Simulation summary

Task: estimate the GGA-PBEsol result for HfRh2Al (space group Fm-3m) (remark: without LO-TO splitting).
Answer: highest phonon wavenumber at q = 0 (without LO–TO splitting) 271 1/cm

Q: What does GGA-PBEsol give for Ti3Zr3Au2 (space group R32) (on the lattice of Ti3Nb3Au2)?
A: The D(E) averaged from about 0.2 eV below to about 0.2 eV above E_F is 0.897 states/eV per atom.

Task: estimate the PBEsol+D3 result for PbZn4Te2Se3 (space group Cm) (remark: doubtful: it includes the strain energy of another functional's geometry).
Answer: formation enthalpy -0.42 eV atom⁻¹

Task: estimate the GGA-PBEsol result for Na2H2ClF3 (space group Pm).
Answer: average volume per atom 14.5 Å3/atom

Q: What does PET-OMat-S (machine-learned potential) give for BaCu2Al (space group P63/mmc)?
A: The formation enthalpy is -0.19 eV atom⁻¹.

Q: What does r²SCAN give for Ba2SiTe4 (space group P21/m)?
A: The formation enthalpy is -1.29 eV atom⁻¹.

Task: estimate the r²SCAN result for NaLiSn2Br6 (space group R3).
Answer: ε(0) 11.3

Task: estimate the TM result for LaYO4 (space group P1).
Answer: calculated smallest valence-to-conduction band gap at the same k-point 2.672 eV

Q: What does GGA-PBEsol give for MgCd2BiClI2 (space group Pm)?
A: The formation enthalpy is -0.65 eV atom⁻¹.

Q: What does r2SCAN+SOC give for C2GeSi7 (space group R3m)?
A: The D(E) averaged from about 0.2 eV below to about 0.2 eV above E_F is 0.105 states/eV per atom.

Q: What does MACE-MPA-0 (machine-learned potential) give for Sr2Nb2S7 (space group Cmc21) (remark: doubtful: it relaxed to a cell whose proportions differ from the given one's by over 8%)?
A: The average volume per atom is 25.1 Å3/atom.

As measured, MgYCo4 (F-43m) has an ordered moment of 1 μB (for Co, spontaneous magnetization per Co atom).
Q: What does HSEsol give for MgYCo4 (space group F-43m)?
A: The D(E) averaged from about 0.2 eV below to about 0.2 eV above E_F is 0.319 states/eV per atom, the spin polarisation near the Fermi level is 22.08 % and the max. atomic spin moment m_s is 1.840 μ_B.

Task: estimate the GGA-PBEsol result for MgCdZn2Se2S2 (space group C2).
Answer: ε(0) 9.2

Task: estimate the HSE result for Mg4SnSe2Te3 (space group R3m) ((0001) biaxial strain, ε = +1%).
Answer: calculated smallest valence-to-conduction band gap at the same k-point 1.462 eV

Q: What does r²SCAN give for NbAu2 (space group P6/mmm)?
A: The bulk resistivity × MFP, basal plane is 30.30 10⁻¹⁶ Ω m² and the bulk resistivity × MFP, c direction is 9.353 10⁻¹⁶ Ω m².

Task: estimate the HSE result for Li6YLuSb4 (space group C2/m).
Answer: formation enthalpy -0.95 eV atom⁻¹

Q: What does LDA give for Y3CuZn2 (space group P-3m1)?
A: The formation enthalpy is -0.31 eV atom⁻¹.

Q: What does HISS give for HfMoSi (space group Ima2)?
A: The calculated E_gap is 0.00 eV.

Q: What does r²SCAN give for SrCu2SiS3Se (space group P1)?
A: The speed of sound (shear waves, polycrystal) is 2.232 km s⁻¹ and the Debye temperature (elastic) is 267.8 K.

Task: estimate the rSCAN result for V3Al (space group Pm-3n).
Answer: D(E) averaged from about 0.2 eV below to about 0.2 eV above E_F 1.126 states/eV per atom, spin polarisation near the Fermi level -26.86 % and max. atomic spin moment m_s 0.518 μ_B

Task: estimate the SevenNet-l3i5 (machine-learned potential) result for Ba5SrO2Se4 (space group C2/m).
Answer: average volume per atom 31.9 Å3/atom

Q: What does GGA-PBEsol give for zircon-type lutetium vanadate (space group I41/amd) (uniaxial strain ε = +1.2% along [001])?
A: The lowest zone-centre optic mode frequency (negative when imaginary) is 95.64 1/cm, the mean high-frequency relative permittivity is 4.497, the polarization-averaged long-wavelength refractive index is 2.121 and the linear birefringence (e-ray index minus o-ray index) is 0.195.

Task: estimate the r2SCAN-L result for TiPtPdZn (space group I-4m2).
Answer: calculated E_gap 0.00 eV

Task: estimate the GGA-PBEsol result for wurtz-kesterite CZSiS.
Answer: ε(0) 9.6